r2SCAN+U gives monoclinic ZnSc2GeO6 (No. 11) a V/N of 10.4 Å3/atom. r2SCAN+rVV10 predicts that trigonal Ni3BiN (No. 143) has a V/N of 14.5 Å3/atom. r²SCAN predicts that cubic Ca6ZrSi4 (No. 215) has a V/N of 32.1 Å3/atom. r²SCAN predicts that monoclinic GaHf2O4 (No. 11) has a V/N of 12.8 Å3/atom. r²SCAN predicts that Mn3RhB (Pm-3m) has a V/N of 12.7 Å3/atom. r²SCAN gives C38-type MnAlGe a V/N of 14.9 Å3/atom. In the lab, it shows a volume of 15.15 Å³/atom (diffraction). r²SCAN predicts that monoclinic Mn3NbO6 (No. 15) has a V/N of 11.5 Å3/atom. r²SCAN gives PrThCo2C2 (P-4m2) a V/N of 16.9 Å3/atom.